DFT results

DFT-r2SCAN gives rhombohedral NbKO3 [#160] (under uniaxial strain of +1% in the [1-100] direction) (remark: doubtful: the cells may differ in a second way, such as a distortion that only some of them made, so their differences needn't come from the stated change) a c-axis lattice parameter of 6.956 Å, a smallest first-neighbour distance of niobium of 1.868 Å, a longest Nb–neighbour distance in the first coordination sphere of 2.201 Å and an avg. transverse strain εT of -0.403 %. DFT-r2SCAN predicts that ordered Mg0.5Zn0.5Se [#166] (biaxially strained by -2.4% in the (10-10) plane) has a c-axis lattice parameter of 18.23 Å, a density of 5.389 g/cc, a mean distance to the closest neighbouring atom of 2.622 Å, a smallest first-neighbour distance of zinc of 2.598 Å, a longest Zn–neighbour distance in the first coordination sphere of 2.753 Å and a lattice strain perpendicular to the (10-10) planes of 2.021 %. DFT-r2SCAN gives MgGeN2 [#166] (biaxially strained by +3% in the (10-10) plane) a c-axis lattice parameter of 15.31 Å, a density of 5.260 g/cc, a mean distance to the closest neighbouring atom of 2.054 Å, a smallest first-neighbour distance of germanium of 2.006 Å, a longest Ge–neighbour distance in the first coordination sphere of 2.088 Å and a lattice strain perpendicular to the (10-10) planes of -1.106 %. Experimentally, unstrained MgGeN2 (Pna21) has a density of 4.41 g/cm³ (X-ray density, X-ray powder diffraction). DFT-r2SCAN predicts that Y6MoO12 (yttrium molybdenum oxide) [#148] (under uniaxial strain of +3% in the [11-20] direction) has a c-axis lattice parameter of 9.276 Å, a density of 5.267 g/cc, a mean distance to the closest neighbouring atom of 2.100 Å, a smallest first-neighbour distance of oxygen of 1.919 Å, a longest O–neighbour distance in the first coordination sphere of 2.299 Å and an avg. transverse strain εT of -0.898 %. DFT-r2SCAN gives stishovite (SiO2) (under uniaxial strain of -2% in the [100] direction) a c-axis lattice parameter of 2.681 Å, a density of 4.306 g/cc, a mean distance to the closest neighbouring atom of 1.763 Å, a smallest first-neighbour distance of oxygen of 1.763 Å, a longest O–neighbour distance in the first coordination sphere of 1.797 Å and an avg. transverse strain εT of 0.542 %. Experimentally, unstrained SiO2 (P42/mnm) has a = 4.18, c = 2.667 Å (diffraction). Experimentally, unstrained SiO2 (stishovite, P42/mnm) has a density of 4.3 g/cm³ (approximate value). DFT-r2SCAN predicts that CsZnBiF6 (cesium zinc bismuth fluoride) [#149] (remark: doubtful: two programs disagree under PBEsol) has a c-axis lattice parameter of 6.356 Å. DFT-r2SCAN predicts that ordered In0.4Al0.6N [#166] (under uniaxial strain of -1% in the [11-20] direction) has a c-axis lattice parameter of 37.71 Å, a density of 6.361 g/cc, a mean distance to the closest neighbouring atom of 2.101 Å, a smallest first-neighbour distance of indium of 2.269 Å, a longest In–neighbour distance in the first coordination sphere of 2.281 Å and an avg. transverse strain εT of 0.235 %. DFT-HSE06 gives ZrBaAs2O8 [#147] (remark: doubtful: two programs disagree under PBEsol) a c-axis lattice parameter of 7.633 Å. DFT-r2SCAN gives In2CoNiSb2 (indium cobalt nickel antimonide) [#160] (biaxially strained by -0.5% in the (10-10) plane) a c-axis lattice parameter of 21.31 Å, a density of 8.375 g/cc, a mean distance to the closest neighbouring atom of 2.649 Å, a smallest first-neighbour distance of cobalt of 2.631 Å, a longest Co–neighbour distance in the first coordination sphere of 2.674 Å and a lattice strain perpendicular to the (10-10) planes of 0.477 %. DFT-r2SCAN gives Al2GaAs2Sb [#119] (under uniaxial strain of +0.75% in the [100] direction) a c-axis lattice parameter of 17.48 Å, a density of 4.365 g/cc, a mean distance to the closest neighbouring atom of 2.510 Å, a smallest first-neighbour distance of aluminum of 2.483 Å, a longest Al–neighbour distance in the first coordination sphere of 2.630 Å and an avg. transverse strain εT of -0.179 %. DFT-r2SCAN gives Ta7Pt [I4/mmm] (-1% uniaxial strain along [100]) a c-axis lattice parameter of 13.21 Å, a density of 17.39 g/cc, a mean distance to the closest neighbouring atom of 2.801 Å, a smallest first-neighbour distance of platinum of 2.820 Å, a longest Pt–neighbour distance in the first coordination sphere of 2.842 Å and an avg. transverse strain εT of 0.350 %. DFT-r2SCAN gives Ruddlesden-Popper MnSr2O4 (biaxially strained by +1.2% in the (100) plane) (remark: not the ground state) a c-axis lattice parameter of 12.61 Å, a density of 5.350 g/cc, a mean distance to the closest neighbouring atom of 2.097 Å, a smallest first-neighbour distance of strontium of 2.554 Å, a longest Sr–neighbour distance in the first coordination sphere of 2.695 Å and a lattice strain perpendicular to the (100) planes of -0.607 %. In the lab, unstrained MnSr2O4 (K2MgF4 type, I4/mmm) shows a = 3.79, c = 12.43 Å. DFT-HSE06 gives Pb4SSe2Te [#160] (biaxially strained by +3% in the (11-20) plane) a c-axis lattice parameter of 44.30 Å, a density of 7.655 g/cc, a mean distance to the closest neighbouring atom of 2.951 Å, a smallest first-neighbour distance of sulfur of 2.839 Å, a longest S–neighbour distance in the first coordination sphere of 3.371 Å and a lattice strain perpendicular to the (11-20) planes of -1.855 %. DFT-HSE06 gives LiFeHf2O6 [R3] (remark: doubtful: two programs disagree under PBEsol) a c-axis lattice parameter of 13.96 Å. DFT-PBEsol gives RbLi2Bi [R3m] (remark: doubtful) a c-axis lattice parameter of 19.34 Å. r2SCAN+D3(BJ) gives ZrTe2 (zirconium telluride) [#166] (under uniaxial strain of -2.4% in the [11-20] direction) a c-axis lattice parameter of 21.01 Å, a density of 6.091 g/cc, a mean distance to the closest neighbouring atom of 2.892 Å, a smallest first-neighbour distance of tellurium of 2.892 Å, a longest Te–neighbour distance in the first coordination sphere of 2.909 Å and an avg. transverse strain εT of 0.457 %. Measurements on unstrained ZrTe2 (P-3m1) find a density of 6.38 g/cm³.